compound & symmetry & case & theory & remark & cell volume per atom [Å³/atom] & lab value \\
\hline
tetragonal HfSbTi & I4mm & - & PBEsol & - & 19.4 & - \\
rhombohedral BaPdSn$_{2}$ & R$\bar{3}$m & - & GAM & - & 30.5 & - \\
trigonal As$_{3}$I$_{4}$PTe$_{4}$ & P3m1 & +1.6% uniaxial strain along [1-100] & LDA & - & 29.5 & - \\
monoclinic Ge$_{3}$Si$_{3}$Sn$_{2}$ & Cm & - & HSE06 & - & 24.3 & - \\
trigonal As$_{4}$CaCd$_{5}$ & P$\bar{3}$m1 & - & LDA & - & 22.1 & - \\
orthorhombic GaInPSb & Pmm2 & +1% biaxial strain in the (100) plane & WC & - & 27.7 & - \\
tetragonal Au$_{3}$Co & P4/mmm & - & r2SCAN & not the ground state & 16.2 & - \\
YHfPdCu & F-43m & - & MS1 & - & 19.1 & - \\
trigonal Cd$_{5}$MgTe$_{6}$ & P3m1 & - & PET-OMAD-S+D3(BJ) (machine-learned potential) & - & 32.8 & - \\
Ga2AlBP4 & I-42m & - & r²SCAN-L & - & 17.8 & - \\
orthorhombic Mg$_{2}$PtSnSr & Fmm2 & - & HSE06 & - & 24.9 & - \\
L12 ZrAl3 & Pm-3m & at 6 GPa & PBEsol & - & 16.0 & ZrAl3 (I4/mmm) at ambient pressure: volume = 17.28 Å³/atom (diffraction) \\
Zr3Ti6CN2 & C2/m & +2.4% biaxial strain in the (001) plane & r²SCAN+SOC & - & 15.9 & - \\
orthorhombic AuCuK$_{2}$O$_{4}$ & Amm2 & - & MACE-MPA-0+D3(BJ) (machine-learned potential) & - & 18.5 & - \\
trigonal C$_{4}$SiTaV$_{2}$ & P3m1 & at 4.5 GPa & PBEsol & - & 11.3 & - \\
trigonal BaO$_{8}$SnV$_{2}$ & P$\bar{3}$m1 & - & r2SCAN & - & 16.4 & - \\
orthorhombic GaZn$_{3}$Zr$_{2}$ & Pmm2 & - & r2SCAN & - & 17.0 & - \\
trigonal SSe$_{3}$Sn$_{2}$ & P$\bar{3}$m1 & - & r²SCAN+rVV10 & - & 25.6 & - \\
V2GaC & No. 160 & - & PBEsol & - & 11.6 & - \\
rhombohedral Ag$_{2}$Br$_{6}$GeSn & R3 & - & r2SCAN & doubtful: this method may have relaxed the cell to another structure than the given one & 32.4 & - \\
tetragonal GaLuTi & P4/nmm & - & r2SCAN & - & 20.4 & - \\
monoclinic Br$_{2}$CsFSn & P2$_{1}$/m & - & r2SCAN & - & 31.9 & - \\
Zr3TiP2Se4 & Pm & - & r²SCAN+D3(BJ) & - & 21.5 & - \\
tetragonal F$_{2}$Sr$_{2}$Te & I4/mmm & - & r2SCAN & - & 22.9 & - \\
cubic Li$_{3}$N (lithium nitride) & Pm$\bar{3}$m & -1% uniaxial strain along [001] & vdW-DF-cx & - & 14.9 & unstrained Li3N (P6/mmm): volume = 11.36 Å³/atom (diffraction) \\
trigonal Cu$_{2}$LaO$_{4}$Sc & P$\bar{3}$m1 & - & mBEEF & - & 15.8 & - \\
K2AgSbO4 & I-4 & +2% biaxial strain in the (001) plane & LDA & - & 17.4 & - \\
orthorhombic Pb$_{2}$SSe$_{2}$Sn & Imm2 & - & TM & - & 27.1 & - \\
orthorhombic LaRh$_{2}$Ti$_{2}$ & Fmmm & - & PET-MAD-S 1.6 (machine-learned potential) & - & 20.0 & - \\
CsAuSe & Cmcm & - & LAK & - & 38.2 & volume = 35.34 Å³/atom (diffraction) \\
L12 Au3Ni & Pm-3m & - & HSE06 & - & 15.8 & - \\
rhombohedral bismuth selenide & R$\bar{3}$m & - & HSE06+D3(BJ) & - & 27.3 & volume = 28.38 Å³/atom (diffraction) \\